Calculated properties

With DFT-LDA, we obtain for YTaBr3Cl5 (space group P1, #1) a heat of formation of -1.8 eV atom⁻¹.
Calculations on CoNiAl2 (space group P21, #4) with DFT-LDA (remark: doubtful: it includes the strain energy of another functional's geometry) yield a heat of formation of -0.6 eV atom⁻¹.
With GGA-PBEsol, we obtain for AlNb2 (space group P63/mmc, #194) a heat of formation of -0.2 eV atom⁻¹.
With GGA-PBE, we obtain for an atomically thin sheet of Sn3GeS4Se4 (remark: doubtful: it includes the strain energy of another functional's geometry) a heat of formation of -0.3 eV atom⁻¹.
Measurements on ZrTe2 (P-3m1) find a formation enthalpy of -294.1 kJ/mol (powder, 298.15 K, fluorine combustion calorimetry). With PET-OMat-S (machine-learned potential), we obtain for ZrTe2 (space group P-3m1, #164) (remark: doubtful: it includes the strain energy of another functional's geometry) a heat of formation of -0.9 eV atom⁻¹.
With GGA-PBEsol, we obtain for Zn4SeS3 (space group P-43m, #215) a heat of formation of -0.8 eV atom⁻¹.
With GGA-PBEsol, we obtain for ScCu3In2O6 (space group C2/m) a heat of formation of -1.6 eV atom⁻¹.
Calculations on Mg2ZnPd (space group Fm-3m, #225) with rev-vdW-DF2 (remark: doubtful: it includes the strain energy of another functional's geometry) yield a heat of formation of -0.4 eV atom⁻¹.